HISS predicts that the La-Tl compound La$_{4}$Tl$_{3}$ (space group R-3) has a volume per atom of 32.5 Å³/atom.
r2SCAN predicts that the Sc-Ir-Ni-Zn compound Sc$_{4}$IrNi$_{2}$Zn (space group R-3m) has a volume per atom of 16.7 Å³/atom.
PET-OMat-S (machine-learned potential) predicts that Cs$_{2}$PbHgCl$_{6}$ (cesium lead mercury chloride) (space group P4/mmm) (P4/mmm order with 33% unlike pairs) has a volume per atom of 34.7 Å³/atom.
vdW-DF2 gives AsSe$_{2}$ (space group C2/m) (at 8 GPa) a volume per atom of 22.8 Å³/atom.
HISS predicts that Mg$_{2}$C$_{3}$ (magnesium carbide) (space group C2/m) has a volume per atom of 10.7 Å³/atom.
PBEsol predicts that HfMn$_{2}$As$_{2}$ (hafnium manganese arsenide) (space group I4/mmm) (+1% biaxial strain in the (110) plane) has a volume per atom of 14.7 Å³/atom.
MACE-MPA-0+D3(BJ) (machine-learned potential) gives AgGaTe2 (space group I-42d) (at 0.5 GPa) a volume per atom of 29.9 Å³/atom. As measured, AgGaTe2 (I-42d) at ambient pressure has a volume of 29.51 Å³/atom (diffraction).
r2SCAN predicts that Rb$_{2}$ZnGeSe$_{4}$ (space group P4/nbm) has a volume per atom of 28.5 Å³/atom.
HSE06 predicts that the Lu-Ag compound LuAg$_{4}$ (space group I4/m) has a volume per atom of 19.1 Å³/atom. In the lab, it shows a volume of 18.50 Å³/atom (diffraction).
PBEsol predicts that Ba2Ca2AsBiS (space group I4mm) has a volume per atom of 33.2 Å³/atom.
rVV10 gives C9H8BrNS (space group P-1, no. 2) (at 0.5 GPa) (remark: doubtful: the cells may differ in a second way, such as a distortion that only some of them made, so their differences needn't come from the stated change) a volume per atom of 10.3 Å³/atom.
PBEsol predicts that ZrNbGe (space group I4/mmm) has a volume per atom of 18.1 Å³/atom.